First-principles data

As measured, MgSiO3 (Pnma) has a = 4.929 Å (single crystal, single-crystal XRD, on the paper's own axes). GGA-PBEsol gives bridgmanite (MgSiO3) (Pnma) an a-axis length of 4.944 Å, a unit cell dimension b of 6.917 Å and a lattice parameter c of 4.789 Å.
GGA-PBE predicts that zirconium titanium oxide (ZrTi₃O₈) (I4̄2m, No. 121) (remark: doubtful: the cell and its end members may not have kept one structure) has a mixing enthalpy with respect to P42/nmc ZrO₂ and P42/nmc TiO₂ of -6.842 meV/atom.
LAK predicts that tantalum vanadium carbide (TaVC) (P3̄m1, No. 164) has a density of states N(E) averaged over approximately E_F ± 0.4 eV of 0.363 states/eV per atom.
SCAN gives Sc₂Ge₂Se₂S₃ (P3m1, No. 156) a theoretical energy band gap of 1.15 eV.
r²SCAN gives antifluorite Na₂Se(110) (9.7 Å film) a surface energy γ of 0.40 J m⁻².
MACE-MPA-0 (machine-learned potential) gives the (110) surface of tetragonal CrB (I41/amd) (5.1 Å film) a surface energy γ of 3.00 J m⁻².
r²SCAN predicts that the (10-10) surface of Ta2NbN3 (P-62c) (9.1 Å film) has a workfunction of 4.57 eV.
GGA-PBEsol gives the (001) surface plane of hafnium titanium oxide (Hf₃TiO₈) (Immm, No. 71) (10.0 Å film) an ionization potential of 7.06 eV.
GGA-PBEsol predicts that the (101) surface of Th2Al (I4/mcm) (6.7 Å film) has a surface energy γ of 1.41 J m⁻².
GGA-PBE gives a 2D slab of Ge₈Te₅Se₃ an ionization potential of 4.32 eV.
GGA-PBEsol gives perovskite SnCdO₃(001) (5.5 Å film) a conduction band minimum below the vacuum level of 5.37 eV.
GGA-PBEsol gives a neutral oxygen interstitial in GaMo₂C MAX phase (32-atom cell, from the pure elements) a defect formation enthalpy ΔH_f of -0.71 eV.
GGA-PBEsol gives zinc aluminum indium selenide (ZnAlInSe₄) (I4̄, No. 82) (remark: doubtful: it includes the strain energy of another functional's geometry) a mixing enthalpy with respect to I4̄ ZnIn₂Se₄ and I4̄ ZnAl₂Se₄ of 0.582 meV/atom.
r²SCAN gives a palladium dopant on a gold site (next to 2 Ag and 10 Au) in AgAu₇ intermetallic (Fm3̄m, No. 225) (1 in 28) an a-axis length of 8.229 Å, an average distance from the dopant site to its 12 nearest neighbors of 2.888 Å and a relative change in volume per atom of -0.590 %.
rev-vdW-DF2 predicts that TaWSe₃Te (P3m1, No. 156) (remark: doubtful) has a density of states N(E) averaged over approximately E_F ± 0.4 eV of 0.418 states/eV per atom.
GGA-PBE gives the (110) surface plane of MnCoPd₂ intermetallic (Pmmm, No. 47) (4.4 Å film) a density of states N(E) averaged over approximately E_F ± 0.2 eV of 1.078 states/eV per atom, a spin polarisation in the vicinity of the Fermi level of -63.36 % and a maximum spin magnetic moment on a single atom of 3.975 μ_B.
When bulk ZnO (zinc blende, F-43m) is measured, the band gap is 3.27 eV. RPBE gives zinc-blende ZnO(110) (4.9 Å film) a theoretical direct gap E_g,dir of 1.544 eV.
SCAN gives indium gallium aluminum nitride (InGa₂Al₃N₆) (Cm, No. 8) an effective mass of electrons of 0.22 mₑ.
revPBE predicts that a 2D slab of HfSSe (P3m1, No. 156) (2 layers) (remark: doubtful) has a conduction band minimum below the vacuum level of 4.97 eV.
When undoped GaAs (sphalerite, F-43m) is measured, the band gap is 1.43 eV (at Γ). PBE+D3 predicts that a tellurium dopant on an arsenic site in gallium arsenide (GaAs) (I4̄m2, No. 119) (under -3% of biaxial strain in the (001) plane, 1 in 16) has a theoretical maximum bandgap in the neighbourhood of the Fermi energy of 0.345 eV and a theoretical energy of the lowest unoccupied state relative to the highest occupied state of 0.000 eV.
GGA-PBE gives Al₄P₂S₃ (P6̄m2, No. 187) a bulk elastic modulus of 80 GPa.
PET-MAD-S 1.6 (machine-learned potential) gives Ta₂PdS₄TeSe (Cm, No. 8) (remark: doubtful: it includes the strain energy of another functional's geometry) a mixing enthalpy with respect to Cm PdTa₂S₄Se₂ and Cm PdTa₂S₄Te₂ of 1.315 meV/atom.
As measured, Sb2Se3 (Pnma) has a formation enthalpy of -30.5 kcal/mol, or -0.265 eV/atom (298 K, high-temperature calorimetry). r2SCAN+D4 predicts that Sb₂Se₃ (Pnma, No. 62) (remark: doubtful: it includes the strain energy of another functional's geometry) has an E_f of -0.28 eV per atom.
r2SCAN+rVV10 gives MgNi₂Ga intermetallic (Fm3̄m, No. 225) (remark: doubtful: it includes the strain energy of another functional's geometry) an E_f of -0.33 eV per atom.
GGA-PBEsol predicts that a neutral tin vacancy (site 1 of 2) in Sn₂GeSiO₈ (P2, No. 3) (48-atom cell) has a theoretical maximum bandgap in the neighbourhood of the Fermi energy of 1.897 eV and a theoretical energy of the lowest unoccupied state relative to the highest occupied state of 0.000 eV.
SevenNet-0+D3(BJ) (machine-learned potential) predicts that barium strontium titanium oxide (BaSrTi₂O₆) (I4mm, No. 107) (remark: doubtful: the cell and its end members may not have kept one structure) has a mixing enthalpy with respect to P4mm BaTiO₃ and P4mm SrTiO₃ of 9.271 meV/atom.
GGA-PBE predicts that monoclinic ZrO₂(001) (P2₁/c, No. 14) (10.6 Å film) has an ionization potential of 7.12 eV.
PET-OMat-S (machine-learned potential) predicts that perovskite NaSbO₃(100) (5.5 Å film) has a surface energy γ of 0.89 J m⁻².
GGA-PBE predicts that GeSiO₄(110) (C222₁, No. 20) (5.0 Å film) (remark: doubtful: it includes the strain energy of another functional's geometry) has a surface energy γ of 0.58 J m⁻².
GGA-PBE gives Sn substituting for In (site 1 of 6) in In6PAs3Sb2 (P3m1) (1 in 18) an a-axis length of 4.469 Å, a lattice parameter c of 21.69 Å, an average distance from the dopant site to its 4 nearest neighbors of 2.762 Å and a relative change in volume per atom of 0.790 %.
GGA-PBEsol predicts that zinc-blende BiIn(110) (4.8 Å film) has a surface energy γ of 0.29 J m⁻².
GGA-PBE predicts that InBNP(112̄0) (P3m1, No. 156) (5.1 Å film) has an ionization potential of 4.95 eV.